We ran M05-2X on KAlSi in P63/mmc and found that its computed smallest direct gap is 2.893 eV. When monoclinic Ge2I6Mn in No. 12 (fixed MgGe2I6 cell) is calculated with HISS, the net magnetic moment is 0.6 μB per atom. When monoclinic AgAu2F6Na3 in No. 12 is calculated with DFT-PBEsol, the bulk modulus is 42 GPa. We ran SevenNet-l3i5 (machine-learned potential) on tetragonal Nb4Rh in No. 87 (remark: without LO-TO splitting) and found that its highest zone-center phonon frequency is 188 cm⁻¹. When tetragonal In2Ni2SbSn in No. 115 is calculated with MACE-MPA-0 (machine-learned potential) (remark: without LO-TO splitting), the highest zone-center phonon frequency is 171 cm⁻¹. We ran mBJ on monoclinic AgBO2 in No. 9 and found that its mean electron effective mass is 0.87 electron masses. When monoclinic Ga2LuTe6Y in No. 8 is calculated with r²SCAN+D3(BJ)-ATM, the volume is 34 Å³ per atom. We ran vdW-DF-C09 on rhombohedral AuF6K in No. 148 and found that its elastic constant C13 is 11.80 GPa, its elastic constant C33 is 65.81 GPa, its elastic constant C44 is 12.03 GPa, its Poisson's ratio (Hill average) is 0.262, its longitudinal speed of sound in a polycrystal is 3.073 km/s and its transverse speed of sound in a polycrystal is 1.744 km/s. We ran hybrid DFT (HSE06) on monoclinic Ca2O7Sb2 in No. 12 and found that its volume is 16 Å³ per atom. Measurements on Ca2O7Sb2 (Fd-3m) find a volume of 12.27 Å³/atom (diffraction). When tetragonal Ga3InN4 in No. 115 ([100] axis strained uniaxially by +0.75%) is calculated with SCAN0, the computed smallest direct gap is 2.890 eV. Experimentally, In0.25Ga0.75N (alloy, wurtzite, P63mc) has a band gap of 2.71 eV (film, spectroscopic ellipsometry). We ran PET-MAD-S 1.6 (machine-learned potential) on monoclinic Al2As5Ga4Sb in No. 5 and found that its highest zone-centre vibration of the computed cell is 285.3 cm⁻¹. When Ti2V3S4Se6 in P3m1 is calculated with DFT (LDA) (remark: doubtful: it includes the strain energy of another functional's geometry), the formation energy is -0.9 eV per atom. When trigonal Pb2Se3Sr in No. 164 is calculated with DFT-PBEsol, the lowest optical phonon at the zone centre (negative if imaginary) is 45.30 cm⁻¹. When monoclinic Cu2Se in No. 12 is calculated with r²SCAN+D3(BJ) (remark: without LO-TO splitting), the highest zone-center phonon frequency is 238 cm⁻¹. When cubic AuInSn in No. 216 is calculated with r²SCAN+rVV10, the formation energy is -0.2 eV per atom. We ran PET-MAD-S 1.6 (machine-learned potential) on tetragonal Cd3N4W in No. 121 and found that its shear modulus (Hill average) is 39.64 GPa, its Young's modulus (Hill average) is 107.2 GPa, its elastic constant C11 is 159.7 GPa, its elastic constant C12 is 103.2 GPa, its elastic constant C13 is 102.5 GPa and its elastic constant C33 is 154.2 GPa.